Simulation summary

Crystal, Symmetry, System, expt., Method, Average volume per atom [Å3/atom]
C5H6N2O5, P-1, -2.4% biaxial strain in the (001) plane, "unstrained C5H6N2O5 (P-1): volume = 9.51 Å³/atom (298 K, diffraction)", rVV10, 9
NbW2Mo4, No. 12, P = 8 GPa, -, GGA-PBEsol, 15
Zr3NbMg2C2, No. 156, -, -, GGA-PBEsol, 18
ScSb, P213, -, ScSb (Fm-3m): volume = 25.05 Å³/atom (diffraction), GGA-PBEsol, 23
Eu4Sb2O, No. 139, -, -, MACE-MPA-0 (machine-learned potential), 29
Cu4CdHgSn2Te8, No. 38, -, -, GGA-PBEsol, 30
LuCuZnAs2, No. 156, -, -, r²SCAN, 19
21R-SiC, -, -2% [1-100] uniaxial strain, unstrained SiC (P3m1): volume = 10.35 Å³/atom (diffraction), PET-MAD-S 1.6 (machine-learned potential), 10
GaAl3BN5, No. 8, -, -, GGA-PBEsol, 10
Pd7Pb, No. 225, P = 4 GPa, -, GFN1-xTB (tight binding), 16
HfCoSi, No. 62, (001) plane strained biaxially by +2.4%, -, GGA-PBEsol, 14
NiPdAu2In, No. 156, -, -, HSE, 18
C12H16Cl4N2O6Pt, No. 2, P = 4 GPa, "C12H16Cl4N2O6Pt (P-1) at ambient pressure: volume = 11.36 Å³/atom (173 K, diffraction)", HSE06+D3(BJ), 9
SnO2, I4/m, -, SnO2 (P42/mnm): volume = 11.91 Å³/atom (diffraction), rigid-ion Morse (force field), 15
In5N2P2Sb, R3m, at 3 GPa, -, GGA-PBEsol, 22
LuYAl6, No. 123, -, -, r²SCAN, 19
LaIrPd, Imma, -, -, GGA-PBEsol, 19
Sc6Bi2SbSe3, No. 12, -, -, GGA-PBEsol, 22
Sc2Cu6Ge, No. 12, +1.5% [100] uniaxial strain, -, r²SCAN, 14
PbZn2Se2Te, Immm, -, -, r²SCAN, 25
rutile RuO2, -, (001) plane strained biaxially by -2%, unstrained RuO2 (P42/mnm): volume = 10.46 Å³/atom (diffraction), r²SCAN, 10
MgAuP, P63/mmc, -, -, r²SCAN, 18
FeB, No. 187, +0.75% [1-100] uniaxial strain, "unstrained FeB (Pnma): volume = 8.23 Å³/atom (300 K, diffraction)", mBEEF, 8
La3In2Ge4, No. 12, -, -, GGA-PBEsol, 24